Task: estimate the MACE-MPA-0 (machine-learned potential) result for BaLiP (P-62m) ((0001) in-plane biaxial strain of +2.4%).
Answer: cell volume per atom 26.4 Å³ per atom

Q: What does GGA-PBEsol give for SnZnCu2O4 (P-3m1) (under an applied pressure of 8 GPa)?
A: The density of electronic states g(E) within roughly 0.2 eV on either side of the Fermi level is 0.531 states/eV per atom and the largest atomic spin magnetic moment is 0.003 μB.

Q: What does HSE06@PBE give for ZrHf2SiO8 (Cm)?
A: The calculated band gap E_g is 5.53 eV.

Task: estimate the GGA-PBEsol result for AgNi2Mn3P3 (Amm2) ((001) in-plane biaxial strain of -1.6%).
Answer: longest center-to-vertex distance in the Ag coordination polyhedron 2.885 Å and out-of-plane strain normal to (001) 2.305 %

Q: What does MACE-MPA-0 (machine-learned potential) give for ordered Ge0.625Si0.375 (Pmm2) (+1.5% strain along [100], no Poisson relaxation)?
A: The E(ε) − E(0) is 2.125 meV/atom and the σ (uniaxial, tension positive) is 2.017 GPa.

Task: estimate the GGA-PBEsol result for Ni3PtFe4 (P4/mmm).
Answer: cell volume per atom 11.5 Å³ per atom

Q: What does GGA-PBE give for WMoO6 (Cmm2) (+1.5% uniaxial strain along [010])?
A: The E(ε) − E(0) is 1.116 meV/atom and the σ (uniaxial, tension positive) is 1.691 GPa.

Task: estimate the GGA-PBE result for InGa3YN5 (Imm2) (remark: doubtful).
Answer: m_e* 0.35 mₑ

Q: What does GGA-PBEsol give for zinc-blende CuCl (F-43m)?
A: The m_e* is 0.20 mₑ.
In the lab, it shows an electron mass of 0.415 m_e (γ).

Q: What does GGA-PBEsol give for Mo5W2 (C2/m)?
A: The density of electronic states g(E) within roughly 0.2 eV on either side of the Fermi level is 0.567 states/eV per atom.

Q: What does GGA-PBEsol give for B3AlN2P2 (P3m1)?
A: The wavenumber of the lowest-lying optical phonon at the Brillouin zone centre (negative if imaginary) is 162.6 cm^-1.

Task: estimate the optB88-vdW result for AlCuI3Br (Cm) (remark: doubtful: it includes the strain energy of another functional's geometry).
Answer: formation energy -0.83 eV per atom

Task: estimate the LDA (VWN) result for A15 Zr3Au (Pm-3n).
Answer: calculated band gap E_g 0.00 eV
In experiments on it, the band gap is 0 eV (a metal, no gap).

Q: What does HSE06 give for Ge3Si3N8 (P-6) (+3% uniaxial strain along [1-100], other dimensions held)?
A: The calculated band gap E_g is 4.26 eV.

Task: estimate the GGA-PBE result for CuMgPCl (Pmm2) ([100] axis strained uniaxially by +1.5%).
Answer: cell volume per atom 23.1 Å³ per atom

Task: estimate the GGA-PBE result for HfSiO4 (I41/amd) (+3.6% uniaxial strain along [100]).
Answer: E(ε) − E(0) 13.91 meV/atom and σ (uniaxial, tension positive) 10.61 GPa

Task: estimate the HSE06@PBE result for Zn5CdO6 (Cm).
Answer: calculated minimum direct band gap 2.039 eV

Task: estimate the SevenNet-l3i5 (machine-learned potential) result for ZnCs3Cl5 (I4/mcm) ([100] axis strained uniaxially by +1%).
Answer: E(ε) − E(0) 0.122 meV/atom and σ (uniaxial, tension positive) 0.103 GPa

Q: What does PET-OMAD-S (machine-learned potential) give for TaNO (C2/m) ((001) in-plane biaxial strain of +1%)?
A: The E(ε) − E(0) is 3.985 meV/atom and the average in-plane stress (σ_xx + σ_yy)/2 (tensile > 0) is 4.718 GPa.

Q: What does LDA give for Cd2PbSSe2 (I-4m2) (remark: doubtful)?
A: The direction-averaged hole mass m_h (harmonic mean) is 1.045 mₑ.

Q: What does GGA-PBEsol give for Cs2Pd2PtS4 (Fmmm) (remark: doubtful)?
A: The direction-averaged hole mass m_h (harmonic mean) is 3.292 mₑ.

Q: What does GGA-PBEsol give for FeCo2Ga (Cmmm) (+1% biaxial strain in the (001) plane) (remark: doubtful)?
A: The density of electronic states g(E) within roughly 0.2 eV on either side of the Fermi level is 0.362 states/eV per atom and the electron spin polarization in an energy window around E_F is 24.80 %.

Q: What does AM05 give for rutile SnO2 (shear strain of +1.2% between the [100] and [001] directions)?
A: The calculated minimum direct band gap is 0.313 eV.
Experiment gives unstrained SnO2 (P42/mnm) a band gap of 3.6 eV (0 K).

Task: estimate the TASK result for MgLu2O4 (I4/mmm).
Answer: m_e* 0.50 mₑ

Q: What does GGA-PBE give for ordered W0.5Mo0.5N (P3m1) ((0001) in-plane biaxial strain of -0.8%)?
A: The calculated band gap E_g is 0.00 eV.

Task: estimate the GGA-PBEsol result for ordered Al0.2Sc0.8N (I4/m) ([001] axis strained uniaxially by +1.5%).
Answer: E(ε) − E(0) 2.422 meV/atom and σ (uniaxial, tension positive) 4.905 GPa

Task: estimate the GGA-PBEsol result for Rb2Zn3GeAs4 (C222) (-1% biaxial strain in the (001) plane) (remark: doubtful).
Answer: density of electronic states g(E) within roughly 0.2 eV on either side of the Fermi level 0.119 states/eV per atom

Task: estimate the SevenNet-l3i5 (machine-learned potential) result for NbMo3 (Cmmm) (remark: without LO-TO splitting).
Answer: highest-frequency Γ mode without LO–TO splitting 222 cm^-1

Task: estimate the r²SCAN result for HfGeSi2O8 (P3m1) (under an applied pressure of 3 GPa).
Answer: volume change -2.303 %

Q: What does GGA-PBE give for Ni4SiGe (P-6m2)?
A: The formation energy is -0.38 eV per atom.

Task: estimate the PBE+D3(BJ) result for In4Se3S (R3m) (-1.6% biaxial strain in the (0001) plane).
Answer: m_e* 0.09 mₑ

Q: What does GGA-PBE give for VZr2N3 (I4/mmm) (on the lattice of HfZr2N3)?
A: The ρ × λ (directional average) is 11.98 10⁻¹⁶ Ω m², the resistivity–mean free path product in the basal plane is 9.113 10⁻¹⁶ Ω m² and the product of resistivity and electron mean free path along the c direction is 32.31 10⁻¹⁶ Ω m².